With DFT-PBE, we obtain for B2 Lu1 Mn2 (I4/mmm) a maximum local magnetic moment of 1.50 μ_B, a Js of 0.00 T, an absolute value of the spin polarization at EF of 0.0 % and a lowest energy among non-FM spin configurations, referenced to FM of -35 meV per magnetic atom.

With r²SCAN+U, we obtain for brownmillerite Sr2MnGaO5 a maximum local magnetic moment of 3.26 μ_B, a Js of 0.00 T and a lowest energy among non-FM spin configurations, referenced to FM of -26.3 meV per magnetic atom. When Sr2MnGaO5 (Ima2) is measured, the ordered moment is 3.16 μB (for Mn, neutron powder diffraction).

Calculations on BaCaSb (Pnma) with r²SCAN+rVV10 yield a maximum local magnetic moment of 0.21 μ_B, a Js of 0.11 T, an absolute value of the spin polarization at EF of 99 % and a lowest energy among non-FM spin configurations, referenced to FM of 16 meV per magnetic atom.

With DFT (r2SCAN), we obtain for Ni2 Ru1 Se6 (Pbca) a maximum local magnetic moment of 1.20 μ_B, a Js of 0.00 T and a lowest energy among non-FM spin configurations, referenced to FM of -105 meV per magnetic atom.

With r²SCAN+U, we obtain for F6 Si1 V1 (Fm-3m) (remark: the magnetic order is undecided) a maximum local magnetic moment of 2.31 μ_B, a Js of 0.00 T and a lowest energy among non-FM spin configurations, referenced to FM of -0.5 meV per magnetic atom.

Calculations on Bi1 Fe2 K1 O5 (C2/c) with r²SCAN+U yield a maximum local magnetic moment of 3.68 μ_B, a Js of 0.00 T and a lowest energy among non-FM spin configurations, referenced to FM of -278 meV per magnetic atom.

Calculations on Ba1 Fe4 S5 (Imma) with r²SCAN+rVV10 yield a maximum local magnetic moment of 3.03 μ_B, a Js of 0.00 T and a lowest energy among non-FM spin configurations, referenced to FM of -223 meV per magnetic atom.

With DFT-PBEsol, we obtain for Ca2 O5 V3 (P42) a maximum local magnetic moment of 1.81 μ_B, a Js of 0.00 T and a lowest energy among non-FM spin configurations, referenced to FM of -291 meV per magnetic atom.

Calculations on F6 Fe1 K1 Li2 (I4mm) with r²SCAN+U yield a maximum local magnetic moment of 3.97 μ_B, a Js of 0.00 T and a lowest energy among non-FM spin configurations, referenced to FM of -111 meV per magnetic atom.

Calculations on Co3 F12 Rb4 (C2/m) with r²SCAN+U (remark: the magnetic order is undecided) yield a maximum local magnetic moment of 3.07 μ_B, a Js of 0.21 T and a lowest energy among non-FM spin configurations, referenced to FM of -50 meV per magnetic atom.

Calculations on FeTa2VO8 (Imm2) with r²SCAN+U yield a maximum local magnetic moment of 3.99 μ_B, a Js of 0.26 T and a lowest energy among non-FM spin configurations, referenced to FM of -67 meV per magnetic atom.

With DFT-PBE, we obtain for tetragonal Mn2Sb (P4/nmm) a maximum local magnetic moment of 3.35 μ_B, a Js of 0.31 T, an absolute value of the spin polarization at EF of 23 % and a lowest energy among non-FM spin configurations, referenced to FM of -124 meV per magnetic atom. Experimentally, it has an ordered moment of 2.13 μB (Cu2Sb type, for Mn, Mn I site) and a saturation magnetisation of 0.29 T (tetragonal Fe2As type, 298 K).

Calculations on Cr1 Li1 S2 (I41/amd) with DFT-PBE yield a maximum local magnetic moment of 2.63 μ_B, a Js of 0.00 T and a lowest energy among non-FM spin configurations, referenced to FM of -5 meV per magnetic atom. Experimentally, Cr1 Li1 S2 (P-3m1) has an ordered moment of 2.26 μB (for Cr, powder neutron diffraction).

With DFT (r2SCAN), we obtain for As1 Co1 Na1 O4 (R-3) a maximum local magnetic moment of 2.57 μ_B, a Js of 0.37 T and a lowest energy among non-FM spin configurations, referenced to FM of 20 meV per magnetic atom.

Calculations on As4 Ca2 Fe3 (P2/c) with DFT (r2SCAN) yield a maximum local magnetic moment of 2.66 μ_B, a Js of 0.16 T, an absolute value of the spin polarization at EF of 26 % and a lowest energy among non-FM spin configurations, referenced to FM of -95 meV per magnetic atom.

Calculations on MnCrI5 (C2/m) with r²SCAN+U yield a maximum local magnetic moment of 4.60 μ_B, a Js of 0.36 T and a lowest energy among non-FM spin configurations, referenced to FM of 1 meV per magnetic atom.